First-principles data

We ran r²SCAN+rVV10 on MoSi2-type AlAu₂ and found that its average volume per atom is 16.2 A^3/atom.
We ran DFT (r2SCAN) on triclinic Cr₈O₂₁ [P-1, #2] and found that its average volume per atom is 13.9 A^3/atom.
We ran DFT (r2SCAN) on trigonal Al₇₂N₂₃O₇₂P [P3m1, #156] and found that its average volume per atom is 9.2 A^3/atom.
When triclinic Cd₈Mg₁₅Se₁₆Te₈Zn [P1, #1] is calculated with HSEsol, the average volume per atom is 28.4 A^3/atom.
When orthorhombic Ca₂O₄Zr [Pbam, #55] is calculated with DFT (r2SCAN), the average volume per atom is 13.2 A^3/atom.
We ran DFT (r2SCAN) on cubic CGa₂Mn₆ [Fm-3m, #225] and found that its average volume per atom is 13.1 A^3/atom.
When W15Mo16Bi [F-43m] is calculated with DFT (r2SCAN), the average volume per atom is 16.0 A^3/atom.
When trigonal GaMn₃V₂ [P-3m1, #164] is calculated with DFT (r2SCAN), the average volume per atom is 13.5 A^3/atom.
Experiment gives HoMnO3 (P63cm) a volume of 12.43 Å³/atom (diffraction). We ran r²SCAN+rVV10 on orthorhombic HoMnO₃ and found that its average volume per atom is 11.1 A^3/atom.
We ran DFT (r2SCAN) on monoclinic CuEr₃Ga₃ [C2/m, #12] and found that its average volume per atom is 20.9 A^3/atom.
We ran r²SCAN+rVV10 on monoclinic Ga₂Se₅ [C2/m, #12] and found that its average volume per atom is 25.5 A^3/atom.
We ran DFT (r2SCAN) on V5Ge4 [P212121] and found that its average volume per atom is 14.7 A^3/atom.
We ran hybrid DFT (HSE06) on monoclinic MgO₃₂Sr₇Ti₁₂ [Cm, #8] and found that its average volume per atom is 13.1 A^3/atom.
When orthorhombic GeNiPr [Pnma, #62] is calculated with DFT (r2SCAN), the average volume per atom is 19.4 A^3/atom.
We ran DFT (r2SCAN) on UCo2Si2 [C2/m] and found that its average volume per atom is 14.4 A^3/atom.
We ran DFT-PBEsol on Ni2Be [I4/mmm] and found that its average volume per atom is 9.2 A^3/atom.
When trigonal Be₃₅Se₃₆W [P3m1, #156] is calculated with DFT (r2SCAN), the average volume per atom is 17.4 A^3/atom.
When K2Pd3Se4 [Fddd] is calculated with r²SCAN+rVV10, the average volume per atom is 24.8 A^3/atom.
We ran DFT (r2SCAN) on rhombohedral AlIr₃ScY [R3m, #160] and found that its average volume per atom is 17.1 A^3/atom.
When monoclinic La₃Nd₂Sn₄ [P2₁/c, #14] is calculated with r²SCAN+rVV10, the average volume per atom is 32.2 A^3/atom.
We ran DFT (r2SCAN) on tetragonal B₂Co₅GaTi₂ [P4/mbm, #127] and found that its average volume per atom is 10.4 A^3/atom.
When trigonal O₁₄Ru₃Sr₆ [P3, #143] is calculated with r²SCAN+rVV10, the average volume per atom is 15.1 A^3/atom.
We ran DFT (r2SCAN) on Y2Ti3O9 [Pna21] (no spin) and found that its average volume per atom is 11.7 A^3/atom.
When tetragonal Mo₈Na₈O₃₂PaTb [I-4, #82] is calculated with DFT (r2SCAN), the average volume per atom is 14.9 A^3/atom.
In experiments on OTi (Fm-3m), the volume is 9.89 Å³/atom (diffraction). We ran DFT (r2SCAN) on B1 OTi and found that its average volume per atom is 9.9 A^3/atom.
When orthorhombic CdNb₂O₆ [Pbcn, #60] is calculated with DFT (r2SCAN), the average volume per atom is 12.5 A^3/atom.
Experiment gives Cl5CsPb2 (I4/mcm) a volume of 30.19 Å³/atom (223 K, diffraction). We ran r²SCAN+rVV10 on tetragonal Cl₅CsPb₂ and found that its average volume per atom is 29.6 A^3/atom.
We ran DFT (r2SCAN) on cubic Al₃₂F [P-43m, #215] (without spin polarization) and found that its average volume per atom is 15.8 A^3/atom.
When CoTe2O5 [Pbcn] is calculated with r²SCAN+U, the average volume per atom is 14.7 A^3/atom.
When hexagonal Ni₃Ta₄ [P6/mmm, #191] is calculated with DFT-PBEsol, the average volume per atom is 14.3 A^3/atom.
We ran DFT (r2SCAN) on Co4RuAl [C2/m] and found that its average volume per atom is 11.4 A^3/atom.
When NiAl31Bi16P16 [C2] is calculated with r²SCAN+rVV10, the average volume per atom is 25.2 A^3/atom.